Simulation summary

When trigonal W2ReO9 (P-3m1) is calculated with PET-OMAD-S (machine-learned potential), the volume per atom is 13.6 Å³ per atom.
When spinel cobalt(II,III) sulfide (+1.5% uniaxial strain along [001]) is calculated with MACE-MPA-0 (machine-learned potential), the total energy per atom referenced to zero strain is 1.572 meV per atom and the axial stress under uniaxial loading (tensile positive) is 2.352 GPa.
We ran PBEsol on CO2 (P6222) and found that its lowest ω_opt(Γ) (< 0 if imaginary) is -244.7 cm⁻¹ and its direction-averaged optical dielectric constant is 3.330.
We ran PET-MAD-S 1.6 (machine-learned potential) on monoclinic Ge3Si3N8 (Cc) and found that its volume per atom is 11.4 Å³ per atom.
When In3Al2As2Sb3 (Imm2) is calculated with PBE, the volume per atom is 30.9 Å³ per atom.
When tetragonal PbTiO2Te (P4mm) is calculated with PBEsol, the lowest ω_opt(Γ) (< 0 if imaginary) is 70.39 cm⁻¹.
We ran GFN1-xTB (tight binding) on hexagonal MoSSe (P-6m2) (-1.5% uniaxial strain along [11-20], other dimensions held) and found that its calculated minimum direct band gap is 0.643 eV.
When orthorhombic MgSiP2 (magnesium silicon diphosphide) (Pna21) is calculated with MACE-MPA-0 (machine-learned potential), the ΔH_f is -0.44 eV per atom.
We ran r2SCAN on hexagonal Ge3Hf3N8 (P-6) (-1% biaxial strain in the (0001) plane) and found that its cell parameter a is 8.426 Å, its c is 3.274 Å, its density ρ is 7.138 g/cc, its average nearest-neighbor distance is 1.896 Å, its d_min(Ge–first shell) is 1.831 Å and its longest Ge bond length in the first coordination shell is 1.908 Å.
When orthorhombic MnFeCo2Ni4 (Pmm2) is calculated with PBE, the electronic DOS in a window of about ±0.2 eV centered on the Fermi energy is 0.916 states/eV per atom, the spin polarisation in the vicinity of the Fermi level is -19.40 % and the max. atomic spin moment m_s is 3.117 μB.
We ran SevenNet-l3i5 (machine-learned potential) on trigonal LaYSc2O6 (P3m1) and found that its volume per atom is 13.4 Å³ per atom.
When monoclinic SnGeO4 (C2/m) (on the lattice of SnSiO4) is calculated with PBEsol, the average nearest-neighbor distance is 1.775 Å and the Ge-site bond length averaged over the 4 nearest neighbours is 1.736 Å.
When NiAs-type CuSn (P63/mmc) is calculated with PBEsol, the volume per atom is 18.3 Å³ per atom. Measurements on it find a volume of 19.33 Å³/atom (diffraction).
When orthorhombic RuCoNiSi6 (Imm2) is calculated with r2SCAN, the electronic DOS in a window of about ±0.2 eV centered on the Fermi energy is 0.311 states/eV per atom.
We ran PBE0@PBE on γ-lithium metaaluminate (-1.6% biaxial strain in the (001) plane) and found that its calculated E_gap is 7.31 eV.
When tetragonal Mn6AuAlC2 (P4/mmm) (on the lattice of Mn6CuAlC2) is calculated with PBEsol, the net magnetization is 1.00 μB/atom.